Formula; Space group; System; Functional; Remark; Result; measured
Ba4Sc2TaSnO12; I4/mmm, #139; -; PBEsol; -; atomic volume 13.9 Å³/atom; -
Hf5TiN6; R32; Na substituting for Hf (site 1 of 2), 1 in 20; r2SCAN; -; substitution energy 2.61 eV; -
ZrAu2; I4/mmm, #139; -; PBEsol; -; "density of states within about 0.2 eV of the Fermi energy 0.548 states/eV per atom; average Fermi velocity 2.384 10⁵ m/s"; -
(10-11)-oriented CoAs2O6 surface; P-31m, #162; 9.1 Å film; PBEsol; not the ground state; total magnetic moment per atom 0.33 Bohr magnetons per atom; -
Hf3Zr3Ti2N8; Cm; neutral Zr-on-Ti antisite (site 2 of 2), 48-atom cell; r2SCAN+D3(BJ)-ATM; -; density of states within about 0.4 eV of the Fermi energy 0.346 states/eV per atom; -
15R-ZnS; R3m; (11-20) surface, 7.6 Å film; r2SCAN; -; calculated band gap 3.15 eV; bulk ZnS (phase not stated): band gap = 3.7 eV (bulk)
In5P4Sb; -; thin (010)-oriented layer, about 11 Å thick ({110} on the underlying cubic axes); PBEsol; -; CBM depth below vacuum 4.25 eV; -
Al2SnO5; Cmcm, #63; neutral V_Sn, 48-atom cell; r2SCAN+rVV10; doubtful; calculated max. energy gap near EF 2.436 eV; -
Hf3RhPd2Al3; -; (10-10) film, about 12 Å thick (on the ordered crystal's own axes), with Pt for the outermost Pd; LDA; -; WF 4.32 eV; -
Al6NP4As; Pm, #6; neutral N_P (site 1 of 4), 24-atom cell; HSE06; -; "calculated max. energy gap near EF 0.798 eV; calculated E_gap (HOMO-LUMO) 0.798 eV"; -
Ti5NbIr6; Immm, #71; -; MVS; -; density of states within about 0.4 eV of the Fermi energy 0.576 states/eV per atom; -
TiNi2ZnAl4; I4/mmm, #139; Nb_Ti, 1 in 4; PBEsol; doubtful: it relaxed to a cell whose proportions differ from the given one's by over 8%; substitution energy -0.05 eV; -
WNi7; P-6m2, #187; neutral V_Ni (site 3 of 3), 24-atom cell; HISS; doubtful: the average over energy may be far from the value at the Fermi level itself, and can even change the other way; density of states within about 0.4 eV of the Fermi energy 0.497 states/eV per atom; -
Ta3Mo; I4/mmm; -; LDA; -; density of states within about 0.4 eV of the Fermi energy 1.085 states/eV per atom; -
Al2TeSe4; I4/m; -; LDA; doubtful; average electron effective mass 0.24 mₑ; -
AgAuC2N2S2; Cc; -; HSE06; -; atomic volume 22.2 Å³/atom; -
Rh2O3(II)-type Fe2O3; -; -; r2SCAN; -; atomic volume 10.0 Å³/atom; Fe2O3 (R-3c): volume = 10.09 Å³/atom (diffraction)
(110)-oriented Tl2Pb2Se3 surface; C2/m, #12; 12.4 Å film; GAM; doubtful: it includes the strain energy of another functional's geometry; surface energy γ 0.15 J m-2; -
(11-20)-oriented Mg2CdHgTe4 surface; P3m1, #156; 9.2 Å film; SOGGA; doubtful: it includes the strain energy of another functional's geometry; surface energy γ 0.26 J m-2; -
InAlAsSb; P3m1; (11-20) surface, 4.3 Å film; HLE16; -; calculated direct gap Eg,dir 2.225 eV; -
Ca2Pd2Ge; C2/c; (010) surface, 11.2 Å film; r2SCAN; -; "average nearest-neighbour interatomic distance 2.693 angstrom; slab thickness between the outermost nuclei 9.963 angstrom; minimum nearest-neighbour distance 2.467 angstrom"; -
Ga2TeS; -; neutral S_Te in a sheet, 32-atom cell; r2SCAN; doubtful; CBM depth below vacuum 4.16 eV; -
KRh2P2; I4/mmm; (101) surface, 11.1 Å film; r2SCAN; -; "average nearest-neighbour interatomic distance 2.503 angstrom; slab thickness between the outermost nuclei 10.24 angstrom; minimum nearest-neighbour distance 2.244 angstrom"; -
(010)-oriented K3F2Br surface; Immm, #71; 13.1 Å film; rev-vdW-DF2; doubtful: it includes the strain energy of another functional's geometry; surface energy γ 0.27 J m-2; -
Cd3Hg3Zn2Se8; Cmm2, #35; neutral V_Se (next to 3 Hg and 1 Zn), 32-atom cell; r2SCAN; -; "average outward displacement of the defect's nearest neighbors -0.332 angstrom; largest host-atom relaxation distance 0.919 angstrom"; -
Mg2SeI2; P-3m1, #164; 2D form, 3 layers; r2SCAN+D3(BJ); -; ionisation energy 6.42 eV; -
La3Pt2NiIn3; P31m; neutral In vacancy, 27-atom cell, from the pure elements; HSE06; doubtful: it includes the strain energy of another functional's geometry; formation energy 1.93 eV; -
(110)-oriented YAuCuIn surface; F-43m, #216; 7.1 Å film; HSE06; doubtful: it includes the strain energy of another functional's geometry; surface energy γ 1.14 J m-2; -
(101)-oriented Nb5Al3 surface; I4/mcm, #140; 9.1 Å film; HSE06; -; WF 4.14 eV; -
Zr2Zn3Al3; Pmmm; neutral Zr-on-Zn antisite (next to 4 Al, 4 Zn and 4 Zr), 32-atom cell, from the pure elements; r2SCAN; -; formation energy 1.42 eV; -
Ba4Sr2Ca3; C2/m; -; PET-OMat-S (machine-learned potential); -; bulk modulus B0 10 GPa; -
MgLu2TiO6; P21/c; Sc substituting for Ti, 1 in 4; HSE06; doubtful: the cell isn't fully relaxed; "calculated max. energy gap near EF 4.543 eV; calculated E_gap (HOMO-LUMO) 0.455 eV; total spin moment ms of the cell 1 μ_B; maximum site-projected spin moment 0.267 μ_B"; -